rock-salt RbBr (#225), r2SCAN+rVV10 optimized structure | diffusion Monte Carlo | cohesive energy per atom 3.15 eV/atom; vs experiment: cohesive energy 584 kJ/mol, or 3.03 eV per atom (heats of formation)
cubic CsSnCl3 | revPBE+D3 | V/N 35.1 A^3/atom; vs experiment: volume 33.35 Å³/atom (diffraction)
chalcopyrite LiGaTe2 | optB88-vdW | formation energy per atom -0.64 eV/atom
IrSb3 (Im-3) | DFT-HSE06 | calculated direct band gap 0.74 eV